Computed values

Crystal & Space group & Case & Method & Result & experiment \\
\hline
beta1-Cu$_3$Al & Fm$\bar{3}$m & under 15 GPa & PBEsol & density of states within about 0.2 eV of the Fermi level 0.255 states/eV per atom; mean Fermi velocity 11.89 10⁵ m/s; Drude plasma energy (mean over directions) 9.416 eV; resistivity times mean free path, ρλ (mean over directions) 6.743 10⁻¹⁶ Ω m² & - \\
Cr3Si-type V$_3$Ge & - & - & LDA (VWN) & density of states within about 0.2 eV of the Fermi level 1.512 states/eV per atom & - \\
cubic TiSi & Fm$\bar{3}$m & - & LDA & density of states within about 0.2 eV of the Fermi level 0.300 states/eV per atom; mean Fermi velocity 3.596 10⁵ m/s; Drude plasma energy (mean over directions) 2.587 eV; resistivity times mean free path, ρλ (mean over directions) 33.69 10⁻¹⁶ Ω m² & - \\
D022 VAl$_3$ & - & - & PW91 & density of states within about 0.2 eV of the Fermi level 0.205 states/eV per atom; mean Fermi velocity 2.119 10⁵ m/s & - \\
TaHfC2 & P4/mmm & - & LDA & density of states within about 0.2 eV of the Fermi level 0.267 states/eV per atom; mean Fermi velocity 7.871 10⁵ m/s; shear modulus (Hill average) 230.1 GPa; Young's modulus (Hill average) 554.8 GPa; elastic constant C11 600.1 GPa; elastic constant C12 215.3 GPa & TaHfC2 (alloy, Fm-3m): Young's modulus 549 GPa (95.7% dense) \\
trigonal NbTiCN & P3m1 & - & r2SCAN & density of states within about 0.2 eV of the Fermi level 0.646 states/eV per atom; mean Fermi velocity 2.474 10⁵ m/s & - \\
trigonal NiCuGa & P3m1 & - & RPBE & density of states within about 0.2 eV of the Fermi level 0.550 states/eV per atom; mean Fermi velocity 4.845 10⁵ m/s & - \\
hexagonal ZrTaNb$_2$N$_4$ & P$\bar{6}$m2 & - & PBEsol & density of states within about 0.2 eV of the Fermi level 0.217 states/eV per atom; shear modulus (Hill average) 199.8 GPa; Young's modulus (Hill average) 497.4 GPa; elastic constant C11 600.5 GPa; elastic constant C12 200.9 GPa; elastic constant C13 167.4 GPa & - \\
NaCl-type LaP & - & under 2 GPa & PBEsol & density of states within about 0.2 eV of the Fermi level 0.138 states/eV per atom; shear modulus (Hill average) 47.99 GPa; Young's modulus (Hill average) 121.3 GPa; elastic constant C11 200.3 GPa; elastic constant C12 28.30 GPa; elastic constant C44 31.79 GPa & - \\
hexagonal Ag$_3$Rh & P$\bar{6}$m2 & lattice fixed to that of Ru$_3$Rh & PBEsol & density of states within about 0.2 eV of the Fermi level 0.675 states/eV per atom; mean Fermi velocity 4.644 10⁵ m/s & - \\
silver subfluoride (Ag$_2$F) & - & uniaxial [1$\bar{1}$00] strain of +2%, laterally clamped & RPBE & density of states within about 0.2 eV of the Fermi level 0.134 states/eV per atom; Drude plasma energy (mean over directions) 4.359 eV; resistivity times mean free path, ρλ (mean over directions) 25.35 10⁻¹⁶ Ω m²; energy relative to the unstrained cell 1.369 meV/atom; uniaxial stress, positive in tension 1.357 GPa & - \\
bcc Na & - & applied [110]–[001] shear of +3.38% & PBE & density of states within about 0.2 eV of the Fermi level 0.458 states/eV per atom; mean Fermi velocity 10.73 10⁵ m/s; Drude plasma energy (mean over directions) 6.051 eV; resistivity times mean free path, ρλ (mean over directions) 13.92 10⁻¹⁶ Ω m²; energy relative to the unstrained cell 0.492 meV/atom; shear stress 0.171 GPa & unstrained Na (Im-3m): plasma energy 5.91 eV (from optical plasma edge, core polarisation neglected) \\